First-principles data

Task: estimate the r2SCAN meta-GGA result for a Si_Ge^0 center in orthorhombic ordered Si0.5Ge0.5O2 (space group Pnc2) (periodic cell with 24 atoms).
Answer: mean outward NN displacement Δr around the defect -0.067 angstrom and maximum host-atom displacement Δr_max 0.081 angstrom

Task: estimate the DFT (PBEsol) result for a Ti_Pb^0 center (site 2 of 2) in rhombohedral lead tin titanium oxide Pb2SnTiO6 (space group R3m) (30 atoms per supercell, pure elements as reference).
Answer: E_f -0.53 eV

Q: What does DFT (PBE) give for a (11-20)-oriented surface of rhombohedral PbCdSSe (space group R3m) (slab thickness = 8.2 Å)?
A: The E_vac − E_CBM is 3.55 eV.

Task: estimate the MEAM (force field) result for hexagonal CrNi3 intermetallic (space group P-6m2).
Answer: GH 73.18 GPa, Young's modulus (Voigt–Reuss–Hill average) 193.5 GPa, elastic modulus C11 301.3 GPa, elastic modulus C12 146.9 GPa, elastic modulus C13 100.5 GPa and elastic modulus C33 336.4 GPa

Q: What does DFT (PBEsol) give for a neutral Hf vacancy in a sheet of HfZrSnSe6 (36-atom cell)?
A: The work function Φ is 6.01 eV.

Q: What does MS2 give for Cs4IBr3 (space group Im-3m)?
A: The ΔEf is -1.89 eV/atom.

Q: What does DFT (PBEsol) give for a B_i^0 center in tetragonal FeSi2 (24 atoms per supercell, pure elements as reference) (remark: doubtful: it includes the strain energy of another functional's geometry)?
A: The E_f is 2.49 eV.

Task: estimate the DFT-LDA result for TaW3GeSi7 (space group Cm).
Answer: density of states N(E) averaged over approximately EF ± 0.4 eV 0.225 states/eV per atom

Task: estimate the DFT (PBEsol) result for a (1 1 1)-oriented surface of Pd (slab thickness = 13.4 Å).
Answer: ⟨dNN⟩ 2.739 angstrom, extent of the slab's atomic coordinates along the surface normal 11.20 angstrom and shortest nearest-neighbor distance 2.737 angstrom

Task: estimate the PET-OMAD-S (machine-learned potential) result for a Sn_Al center (next to 9 Al and 3 Cu) in monoclinic CuAl3 intermetallic (space group C2/m) (site fraction 1/27).
Answer: substitutional energy 0.65 eV

Q: What does DFT (PBEsol) give for C substituting for N (site 2 of 8) in Ga7AlN8 (space group Cm) (12.5% C) (remark: doubtful)?
A: The computed largest energy gap near the Fermi level is 1.083 eV.

Task: estimate the PBEsol+D3 result for a two-dimensional crystal of monoclinic ordered InTe0.5Se0.5 (space group Cm) (thickness of 2 layers).
Answer: effective mass of electrons 0.14 mₑ

Task: estimate the PBE+D2 result for a Nb_Sn center (next to 6 Se) in trigonal ordered SnS0.5Se1.5 (space group P3m1) (site fraction 1/8) (remark: doubtful: it includes the strain energy of another functional's geometry).
Answer: substitutional energy -0.62 eV

Q: What does DFT-LDA give for R8 Ge?
A: The V/N is 19.8 Å³ per atom.
In the lab, Ge (Fd-3m) shows a volume of 22.64 Å³/atom (298 K, diffraction).

Task: estimate the MACE-MPA-0 (machine-learned potential) result for trigonal InAlCO (space group P3m1).
Answer: ΔEf -0.51 eV/atom

Task: estimate the DFT (PBE) result for tetragonal FePt2Hg intermetallic (space group P4/mmm).
Answer: ΔEf -0.10 eV/atom

Q: What does DFT (PBEsol) give for a S_Sb center (next to 1 Al and 3 Ga) in trigonal indium gallium aluminum antimonide InGaAlSb3 (space group P3m1) (site fraction 1/12)?
A: The computed occupied-unoccupied gap is 0.000 eV.

Q: What does DFT (PBE) give for the (100) surface of CoNi2Si6 (space group I4/mmm) (7.6 Å film)?
A: The work function Φ is 4.87 eV.

Q: What does DFT (PBE) give for a v_W^0 center in a sheet of tungsten sulfide WS2 (periodic cell with 36 atoms)?
A: The computed largest energy gap near the Fermi level is 0.876 eV and the computed occupied-unoccupied gap is 0.225 eV.

Q: What does r2SCAN+rVV10 give for a N_C center (next to 4 Si) in tetragonal HfSi4C5 (space group I-4) (site fraction 1/20) (remark: doubtful: it includes the strain energy of another functional's geometry)?
A: The substitutional energy is -0.60 eV.

Task: estimate the DFT (PBEsol) result for a (11-20)-oriented surface of trigonal AlGaNAs (space group P3m1) (slab thickness = 7.0 Å).
Answer: ⟨dNN⟩ 2.013 angstrom, extent of the slab's atomic coordinates along the surface normal 6.692 angstrom and shortest nearest-neighbor distance 1.834 angstrom

Task: estimate the MACE-MPA-0 (machine-learned potential) result for a v_Mg^0 center in wurtzite MgO (space group P63mc) (supercell size: 36 atoms, chemical potential limit: Mg-rich).
Answer: E_f 7.12 eV

Q: What does optB88-vdW give for a v_Sn^0 center in monoclinic tin platinum telluride SnPtTe4 (space group P2/m) (24 atoms per supercell, pure elements as reference)?
A: The E_f is 1.50 eV.

Q: What does MACE-MPA-0+D3(BJ) (machine-learned potential) give for a Zr_Hf^0 center in tetragonal ZrHfGeSiO8 (space group I-4) (48 atoms per supercell, pure elements as reference)?
A: The E_f is 0.52 eV.

Task: estimate the PBE0 result for monoclinic Al2In2AsPSb2 (space group Pm) (remark: doubtful: it includes the strain energy of another functional's geometry).
Answer: energy of mixing ΔE_mix (reference states: InAlAsSb and InAlPSb, both in space group R3m) 1.579 meV per atom

Q: What does AM05 give for tetragonal lithium barium phosphide Li4BaP2 (space group I41/amd)?
A: The effective mass of electrons is 0.65 mₑ.

Q: What does HSE06 hybrid DFT give for a (1 1 1)-oriented surface of cubic C (space group Fd-3m) (8.2 Å slab, dangling bonds saturated with H)?
A: The E_vac − E_CBM is 0.79 eV.

Task: estimate the DFT (PBE) result for cubic ordered In0.75Ga0.25N (space group P-43m) (remark: doubtful: so small a gap may close between the k-points).
Answer: computed band-gap energy 0.03 eV

Q: What does DFT-LDA give for a (1 0 0)-oriented surface of orthorhombic ordered AlSe0.5S0.5 (space group Pmn21) (slab thickness = 7.5 Å)?
A: The E_vac − E_CBM is 4.65 eV.

Task: estimate the HSE06 hybrid DFT result for trigonal HfSiC2 (space group P3m1).
Answer: computed largest energy gap near the Fermi level 1.883 eV and computed occupied-unoccupied gap 1.883 eV

Q: What does PBE+D3(BJ) give for a v_Mo^0 center in hexagonal MoSSe (space group P63mc) (periodic cell with 24 atoms) (remark: doubtful: the moment doesn't fit the electron count, so bands are partly filled on this k-mesh)?
A: The total magnetization of the cell is 1.494 μB and the largest atomic spin magnetic moment is 0.203 μB.

Q: What does DFT (PBE) give for N substituting for O (next to 1 Cd and 3 Zn) in CdZnO2 (space group P3m1) (12.5% N)?
A: The computed occupied-unoccupied gap is 0.000 eV.